SCAN+rVV10 run on CoCu (P-3m1), at 10 GPa finished: magnetic moment per atom = 0.87 Bohr magnetons per atom
rVV10 run on SbPbF7 (P-1), at a pressure of 4 GPa finished: volume = 13.1 Å³ per atom
r2SCAN run on Bi2AlS4Cl (C2/m) finished: ΔHf = -0.81 eV per atom
r2SCAN run on MgMnCoPt (F-43m), on the lattice of MgMnRhPt finished: mean distance to the closest neighbouring atom = 2.672 Å, avg. NN distance at the Co site (8 neighbors) = 2.672 Å
r2SCAN run on B1 YSe, at a pressure of 4.5 GPa (remark: without LO-TO splitting) finished: top zone-centre optical mode = 226 1/cm
TPSS run on Ni6InSb (P4/mmm) finished: N(E) within ~0.2 eV of EF = 0.708 states/eV per atom
HSE06 run on NiPbH6 (R-3m), -2.4% biaxial strain parallel to (10-10) finished: calculated smallest valence-to-conduction band gap at the same k-point = 3.114 eV, energy relative to the unstrained structure = 3.478 meV/atom, avg. in-plane stress (+ = tension) = -2.319 GPa
r2SCAN run on Fe4Ni2GaSn (P-4m2) finished: N(E) within ~0.2 eV of EF = 0.413 states/eV per atom, spin polarisation of the electronic states near the Fermi level = -17.53 %, maximum local spin moment = 2.890 Bohr magnetons
HSE06 run on Sb3Se3O (P63/m) (remark: doubtful) finished: N(E) within ~0.4 eV of EF = 0.206 states/eV per atom
PBEsol run on Rb3K2LiSb2 (R-3m) finished: elastic stiffness coefficient c33 = 31.05 GPa, elastic stiffness coefficient c44 = 2.90 GPa, Hill-averaged Poisson ratio = 0.296, longitudinal sound speed in the polycrystalline material = 2.595 km/s, speed of sound (shear waves, polycrystal) = 1.396 km/s, Debye temperature derived from elastic moduli = 137.3 K
HSE06 run on Y6ScGaN8 (P2/m) finished: avg. NN distance at the Ga site (6 neighbors) = 2.307 Å
r2SCAN-L run on InGa3PSb3 (P3m1) finished: calculated Eg = 0.00 eV
SevenNet-l3i5 (machine-learned potential) run on FeS (P-6m2), at a pressure of 6 GPa (remark: not the ground state) finished: volume = 11.9 Å³ per atom [measured: FeS (P-62c) at ambient pressure: volume 15.10 Å³/atom (diffraction)]
r2SCAN+D3(BJ) run on C5H12N2S (P21/c), at 2 GPa finished: volume = 7.7 Å³ per atom [measured: C5H12N2S (P21/c) at ambient pressure: volume 9.82 Å³/atom (293 K, diffraction)]
PBEsol+D3(BJ) run on Kr (P63/mmc) finished: volume = 45.6 Å³ per atom
LDA run on Mn2AlZn (P4/mmm) finished: magnetic moment per atom = 1.15 Bohr magnetons per atom
PET-OMAD-S+D3(BJ) (machine-learned potential) run on In5GaSe6 (Cm), +2% biaxial strain in the (001) plane finished: energy relative to the unstrained structure = 5.267 meV/atom, avg. in-plane stress (+ = tension) = 1.567 GPa
SevenNet-l3i5 (machine-learned potential) run on La4ZnAg2Ga (R-3m) finished: softest optical mode frequency at q = 0 (negative if unstable) = 38.48 1/cm
rVV10 run on W2VS5Te (P3m1) finished: N(E) within ~0.2 eV of EF = 0.230 states/eV per atom, spin polarisation of the electronic states near the Fermi level = -65.15 %, maximum local spin moment = 0.755 Bohr magnetons
PET-OMat-S (machine-learned potential) run on Ta2IrAl5 (C2/m) finished: ΔHf = -0.27 eV per atom
DSH run on C7H3ClN2O2 (P-1), at 3 GPa finished: calculated smallest valence-to-conduction band gap at the same k-point = 4.920 eV
SCAN run on AgCu4NiAl2 (Pm) finished: N(E) within ~0.2 eV of EF = 0.338 states/eV per atom
PBEsol run on Fe6Mn5Ni (Immm) (remark: doubtful) finished: N(E) within ~0.4 eV of EF = 1.198 states/eV per atom, spin polarisation of the electronic states near the Fermi level = -15.62 %, G_VRH = 145.7 GPa, polycrystalline Young's modulus (Hill) = 358.2 GPa, maximum local spin moment = 1.744 Bohr magnetons, Hill-averaged Poisson ratio = 0.229
r2SCAN run on CaIrP (Pmc21) finished: N(E) within ~0.4 eV of EF = 0.534 states/eV per atom
GFN1-xTB (tight binding) run on SnGeSi8 (Imm2), +2% uniaxial strain along [001] finished: energy relative to the unstrained structure = 2.201 meV/atom, uniaxial stress σ (positive in tension) = 1.558 GPa
TM run on URuGa5 (P4/mmm) finished: magnetic moment per atom = 0.00 Bohr magnetons per atom
MS-B86bl run on HfTaZr2Ge2 (P4mm) finished: ΔHf = -0.43 eV per atom
PBEsol run on ZrAgGa (P-62m) finished: softest optical mode frequency at q = 0 (negative if unstable) = 71.63 1/cm
BEEF-vdW run on Pt4Ni5 (I4/mmm), +0.8% biaxial strain parallel to (001) finished: N(E) within ~0.2 eV of EF = 1.561 states/eV per atom, spin polarisation of the electronic states near the Fermi level = -58.11 %, maximum local spin moment = 0.768 Bohr magnetons
r2SCAN run on InBi (P-6m2), uniaxial strain ε = -2% along [0001] (remark: doubtful: the k-mesh, or the interpolation on it, may be too coarse) finished: lattice parameter c = 5.823 Å
evGW0@r2SCAN run on BaLi2GeSSe3 (P1) finished: calculated Eg = 3.30 eV
GLLB-SC run on RbLiCuAs (P21/m), +2% biaxial strain parallel to (001) finished: harmonic mean of the directional hole effective masses = 1.269 m_e